DFT results

Crystal & Symmetry & experiment & Theory & Remark & Result \\
\hline
RuMoGe$_{2}$Si$_{2}$ & Amm2 & - & MACE-MPA-0 (machine-learned potential) & - & shear modulus (Hill average) 92.76 GPa; Young's modulus (Hill average) 232.8 GPa \\
TiSiC$_{2}$ & P3m1 & - & SevenNet-0 (machine-learned potential) & - & shear modulus (Hill average) 66.50 GPa; Young's modulus (Hill average) 178.6 GPa; elastic constant C11 310.2 GPa; elastic constant C12 149.7 GPa; elastic constant C13 132.6 GPa; elastic constant C33 263.4 GPa \\
LiMoSe$_{2}$ & R$\bar{3}$m & - & PET-OMAD-S (machine-learned potential) & - & shear modulus (Hill average) 32.97 GPa; Young's modulus (Hill average) 84.52 GPa; elastic constant C11 109.0 GPa; elastic constant C12 19.13 GPa; elastic constant C13 55.40 GPa; elastic constant C33 117.2 GPa \\
ZrTi$_{2}$MoN$_{4}$ & R3m & - & PET-MAD-S 1.6 (machine-learned potential) & - & shear modulus (Hill average) 117.8 GPa; Young's modulus (Hill average) 304.7 GPa; elastic constant C11 377.7 GPa; elastic constant C12 140.5 GPa; elastic constant C13 203.2 GPa; elastic constant C33 364.9 GPa \\
HfZrTi$_{2}$N$_{4}$ & R3m & - & PET-OMAD-S (machine-learned potential) & - & shear modulus (Hill average) 148.1 GPa; Young's modulus (Hill average) 371.8 GPa; elastic constant C11 440.1 GPa; elastic constant C12 135.6 GPa; elastic constant C13 183.9 GPa; elastic constant C33 393.2 GPa \\
VTa$_{2}$CN$_{2}$ & P3m1 & - & PET-MAD-S 1.6 (machine-learned potential) & - & shear modulus (Hill average) 211.0 GPa; Young's modulus (Hill average) 506.7 GPa; elastic constant C11 561.0 GPa; elastic constant C12 126.9 GPa; elastic constant C13 108.2 GPa; elastic constant C33 746.8 GPa \\
TiSnS4 & Imma & - & MACE-MPA-0 (machine-learned potential) & - & shear modulus (Hill average) 23.88 GPa; Young's modulus (Hill average) 61.06 GPa \\
LiMnNbO4 & Imma & - & MACE-MPA-0 (machine-learned potential) & not the ground state & shear modulus (Hill average) 37.76 GPa; Young's modulus (Hill average) 98.53 GPa; Poisson's ratio (Hill average) 0.305; longitudinal speed of sound in a polycrystal 5.765 km/s; transverse speed of sound in a polycrystal 3.055 km/s; elastic Debye temperature 434.2 K \\
MoN & P63/mmc & MoN (P63mc): shear modulus = 190 GPa (ultrasonic sound velocities) & PET-OMat-S (machine-learned potential) & - & shear modulus (Hill average) 203.1 GPa; Young's modulus (Hill average) 511.9 GPa; energy relative to the P63mc structure 11.80 meV/atom; Poisson's ratio (Hill average) 0.261; longitudinal speed of sound in a polycrystal 8.324 km/s; transverse speed of sound in a polycrystal 4.737 km/s \\
Cr$_{3}$SnO$_{8}$ & C2/m & - & MACE-MPA-0 (machine-learned potential) & - & shear modulus (Hill average) 77.36 GPa; Young's modulus (Hill average) 202.3 GPa \\
Ta$_{2}$VN$_{3}$ & R32 & - & DFT (LDA) & - & shear modulus (Hill average) 257.2 GPa; Young's modulus (Hill average) 628.5 GPa; elastic constant C11 670.2 GPa; elastic constant C12 235.6 GPa; elastic constant C13 170.2 GPa; elastic constant C33 910.1 GPa \\
TaNb3P4 & C2/m & - & MACE-MPA-0 (machine-learned potential) & - & shear modulus (Hill average) 59.35 GPa; Young's modulus (Hill average) 150.8 GPa \\